DFT results

Crystal, Symmetry, Case, Functional, Result, measured
Sr2HfTiO6, P2_1/c, -, r2SCAN, atomic volume 13 A^3/atom, -
low-temperature LiGaSi2O6 clinopyroxene, -, -, DD-r2SCANH with spin-orbit coupling, calculated E_g 8.7 eV, -
Zn(OH)2, Cmc21, no spin, r2SCAN+rVV10, atomic volume 8 A^3/atom, Zn(OH)2 (P212121): volume 10.69 Å³/atom (diffraction)
K2NiO2, I4/mmm, -, PBE, magnetic moment per atom 0.0 μ_B/atom, -